Calculated properties

strontium zinc oxide Sr3ZnO4 in Cmmm | DFT-PBEsol (remark: without LO-TO splitting) | highest-frequency Γ mode without LO–TO splitting: 486 1/cm
Au-Zn compound AuZn in P4/nmm | DFT (r2SCAN) | volume: 16 Å³ per atom; vs measured: AuZn (Pm-3m): volume 15.58 Å³/atom (diffraction)